First-principles data

Measurements on Y2O3 (Ia-3) find a volume of 14.90 Å³/atom (295 K, diffraction). At the DFT-r2SCAN level, hexagonal Y2O3 (P-3m1) shows a volume of 13.5 Å³ per atom. At the DFT-PBE level, ordered InP0.625As0.375 (Pm) (+2.4% uniaxial strain along [100]) shows a volume of 27.9 Å³ per atom. At the SCAN level, Li2AgBi (Pm-3m) (remark: doubtful) shows a density of states within about 0.4 eV of the Fermi level of 0.321 states/eV per atom. Experimentally, SiO2 (P3221) has a formation enthalpy of -910.6 kJ/mol, or -3.146 eV/atom (298.15 K, CODATA key value). According to DFT-PBEsol, quartz (SiO2) (P3221) has a formation energy of -2.77 eV per atom.